DFT results

At the r2SCAN level, YAuZnIn intermetallic [F-43m] shows a volume per atom of 20.4 Å^3/atom.
According to PBEsol, the beryllium cadmium zinc sulfide BeCd2ZnS4 [R3m] has a volume per atom of 20.5 Å^3/atom.
At the PET-OMAD-S (machine-learned potential) level, Na2CdPbS2Se2 [Fmm2] shows a volume per atom of 29.2 Å^3/atom.
According to r2SCAN, In2S3 [C2/m] (+1% biaxial strain in the (001) plane) has a volume per atom of 23.6 Å^3/atom. As measured, unstrained In2S3 (R-3c) has a volume of 21.83 Å³/atom (diffraction).
According to r2SCAN, LaIr2B2N [I4/mmm] has a volume per atom of 12.8 Å^3/atom.
At the AM05 level, the zirconium mercury telluride ZrHgTe2 [R-3m] (remark: doubtful: it relaxed to a cell whose proportions differ from the given one's by over 8%) shows a volume per atom of 28.0 Å^3/atom.
According to PET-OMat-S (machine-learned potential), PdNi [Pm-3m] has a volume per atom of 13.2 Å^3/atom.
According to PET-OMAD-S (machine-learned potential), Ba2Mn2FeCoP4 [C222] (under 9 GPa pressure) has a volume per atom of 16.0 Å^3/atom.
According to LDA, Mg4ZnAl [I422] has a volume per atom of 19.3 Å^3/atom.
According to MACE-MPA-0 (machine-learned potential), ScNbO4 [Cmc21] has a volume per atom of 13.2 Å^3/atom.
According to PBEsol, Ba3SiO [Imma] (at 6 GPa) has a volume per atom of 26.4 Å^3/atom.
According to r2SCAN, the hafnium tantalum niobium germanide Hf2TaNbGe2 [Immm] has a volume per atom of 18.2 Å^3/atom.
According to LDA, MgGa2GeN4 [I-42m] has a volume per atom of 11.3 Å^3/atom.
At the optB88-vdW level, the tantalum selenide TaSe2 [R-3m] shows a volume per atom of 23.3 Å^3/atom. Experimentally, TaSe2 (P63/mmc) has a volume of 21.58 Å³/atom (diffraction).
At the PET-OMat-S (machine-learned potential) level, the tantalum titanium carbide TaTi3C4 [Cmmm] shows a volume per atom of 10.5 Å^3/atom.
At the GFN1-xTB (tight binding) level, SnGe2Si5 [Pmm2] shows a volume per atom of 23.7 Å^3/atom.
At the r2SCAN+SOC level, Zr2Ga [I4/mcm] shows a volume per atom of 20.4 Å^3/atom. In experiments on Zr2Ga (I4/mcm), the volume is 20.39 Å³/atom (diffraction).
At the LAK level, CuSnBi intermetallic [P63mc] (under 2 GPa pressure) shows a volume per atom of 26.9 Å^3/atom.
At the PBEsol level, Zr4InC2S [P-6m2] shows a volume per atom of 16.5 Å^3/atom.
According to PBEsol, the rubidium lithium zinc fluoride RbLiZnF6 [P312] (under uniaxial strain of +0.75% in the [0001] direction) has a volume per atom of 15.5 Å^3/atom.
At the r2SCAN level, the cobalt nickel silicide CoNi3Si8 [Pm-3m] (under uniaxial strain of -0.75% in the [110] direction) shows a volume per atom of 12.7 Å^3/atom.
According to PBEsol, In4Sn intermetallic [C2/m] (+1.5% biaxial strain parallel to (001)) has a volume per atom of 26.3 Å^3/atom.
According to PET-MAD-S 1.6 (machine-learned potential), FrICl2 [R-3m] has a volume per atom of 35.3 Å^3/atom.
According to Stillinger-Weber (force field), the cadmium mercury zinc sulfide Cd2HgZnS4 [Pmm2] has a volume per atom of 23.5 Å^3/atom.